compound, symmetry, system, theory, result, experimental value
CuV2O5, Pmmn, -, r2SCAN+U, maximum atomic magnetic moment μ_max 0.41 μ_B; volume magnetization μ0M 0.00 T; energy of the lowest non-ferromagnetic order relative to the ferromagnetic state -6 meV per magnetic atom, -
Ca3TbAlTi3O12(010) slab, Ibca, -, r²SCAN, surface energy σ 1.23 J/m^2, -
Na2FeRuO6, P21/c, -, r2SCAN+U, magnetic moment per atom 0.40 μB per atom, -
Mn2InCrS6, C2/c, -, r2SCAN+rVV10, volume per atom 19.9 Å³ per atom, -
Si3O4N2H2, I-42m, -, "r2SCAN, of the electrons alone, at long wavelengths", optical index n 1.467; linear birefringence 0.022, -
AlB2O4(OH), P2_1/c, -, r²SCAN, modulus of rigidity 137 GPa; Young's modulus 330 GPa, -
KSr2Ti2OsO9, P4mm, -, r2SCAN+U, maximum atomic magnetic moment μ_max 1.06 μ_B; volume magnetization μ0M 0.00 T; energy of the lowest non-ferromagnetic order relative to the ferromagnetic state -275 meV per magnetic atom, -
Co3NiSb4, P-3m1, -, r²SCAN, modulus of rigidity 70 GPa; Young's modulus 175 GPa, -
RuSe2, Pa-3, -, r2SCAN+rVV10, volume per atom 17.6 Å³ per atom, volume 17.41 Å³/atom (diffraction)
Pt2ScInTe5, Pm, spin polarization neglected, r2SCAN+rVV10, volume per atom 26.9 Å³ per atom, -
Heusler Fe2TiSi, -, -, r²SCAN, magnetic moment per atom 0.00 μB per atom, -
BaSn2AsN, P-1, -, r²SCAN, computed Eg (direct) 0.90 eV, -